First-principles data

Formula; Symmetry; System; Theory; Remark; Result; measured
chalcostibite CuSbS2; Pnma; at 2 GPa; PET-OMat-S (machine-learned potential); -; "isotropic average of the lattice thermal conductivity tensor at 300 K 2.928 W/(m·K); average lattice thermal conductivity of the isotopically pure crystal at 300 K 2.939 W/(m·K)"; CuSbS2 (Pnma) at ambient pressure: thermal conductivity = 1.5 W/(m K) (300 K)
Zn2HgCdTe4; R3m; -; PET-MAD-S 1.6+D3(BJ) (machine-learned potential); -; "isotropic average of the lattice thermal conductivity tensor at 300 K 2.044 W/(m·K); lattice thermal conductivity κ⊥ (normal to c) at 300 K 2.560 W/(m·K); c-axis lattice thermal conductivity at 300 K 1.012 W/(m·K); average lattice thermal conductivity of the isotopically pure crystal at 300 K 2.080 W/(m·K)"; -
BiRbS2; R-3m; -; PET-OMat-S (machine-learned potential); -; "isotropic average of the lattice thermal conductivity tensor at 300 K 1.304 W/(m·K); lattice thermal conductivity κ⊥ (normal to c) at 300 K 1.444 W/(m·K); c-axis lattice thermal conductivity at 300 K 1.025 W/(m·K); average lattice thermal conductivity of the isotopically pure crystal at 300 K 1.306 W/(m·K)"; -
BeTe; P42/mnm; at 2 GPa; PET-OMat-S (machine-learned potential); -; "isotropic average of the lattice thermal conductivity tensor at 300 K 23.98 W/(m·K); lattice thermal conductivity κ⊥ (normal to c) at 300 K 18.71 W/(m·K); c-axis lattice thermal conductivity at 300 K 34.52 W/(m·K); average lattice thermal conductivity of the isotopically pure crystal at 300 K 27.71 W/(m·K)"; -
Al2InPAs2; P3m1; +1% uniaxial strain parallel to [0001]; PET-MAD-S 1.6 (machine-learned potential); -; "isotropic average of the lattice thermal conductivity tensor at 300 K 22.30 W/(m·K); lattice thermal conductivity κ⊥ (normal to c) at 300 K 26.36 W/(m·K); c-axis lattice thermal conductivity at 300 K 14.18 W/(m·K); average lattice thermal conductivity of the isotopically pure crystal at 300 K 22.32 W/(m·K)"; -
TaKO3; Cmmm; -; PBEsol; doubtful; "isotropic average of the lattice thermal conductivity tensor at 300 K 6.540 W/(m·K); average lattice thermal conductivity of the isotopically pure crystal at 300 K 6.556 W/(m·K)"; TaKO3 (Pm-3m): thermal conductivity = 13.4 W/(m K) (300 K, 3-omega)
half-Heusler LuNiSb; F-43m; -; PET-OMat-S (machine-learned potential); -; "isotropic average of the lattice thermal conductivity tensor at 300 K 10.71 W/(m·K); average lattice thermal conductivity of the isotopically pure crystal at 300 K 10.90 W/(m·K)"; thermal conductivity = 5.9 W/(m K) (polycrystal, 300 K, less the electrons' part, laser flash)
AlGaAs2; C2/m; -; PET-OMat-S+D3(BJ) (machine-learned potential); -; "isotropic average of the lattice thermal conductivity tensor at 300 K 21.37 W/(m·K); average lattice thermal conductivity of the isotopically pure crystal at 300 K 21.60 W/(m·K)"; Al0.5Ga0.5As (alloy, F-43m): thermal conductivity = 11 W/(m K) (alloy)
Zn3HgSe4; P-43m; -; r²SCAN; -; "isotropic average of the lattice thermal conductivity tensor at 300 K 3.075 W/(m·K); average lattice thermal conductivity of the isotopically pure crystal at 300 K 3.141 W/(m·K)"; -
SrCaF4; P4/nmm; 2 + 2 superlattice; r²SCAN; -; "isotropic average of the lattice thermal conductivity tensor at 300 K 5.205 W/(m·K); lattice thermal conductivity κ⊥ (normal to c) at 300 K 5.728 W/(m·K); c-axis lattice thermal conductivity at 300 K 4.158 W/(m·K); average lattice thermal conductivity of the isotopically pure crystal at 300 K 5.214 W/(m·K)"; SrCaF4 (alloy, Fm-3m): thermal conductivity = 3.38 W/(m K) (295 K)
tetragonal SiS2; -; -; r²SCAN; -; "isotropic average of the lattice thermal conductivity tensor at 300 K 14.70 W/(m·K); lattice thermal conductivity κ⊥ (normal to c) at 300 K 13.16 W/(m·K); c-axis lattice thermal conductivity at 300 K 17.76 W/(m·K); average lattice thermal conductivity of the isotopically pure crystal at 300 K 14.96 W/(m·K)"; -
cubic BaF2; Fm-3m; -; PET-MAD-S 1.6 (machine-learned potential); -; "isotropic average of the lattice thermal conductivity tensor at 300 K 8.308 W/(m·K); average lattice thermal conductivity of the isotopically pure crystal at 300 K 8.331 W/(m·K)"; thermal conductivity = 12 W/(m K) (fluorite, 300 K)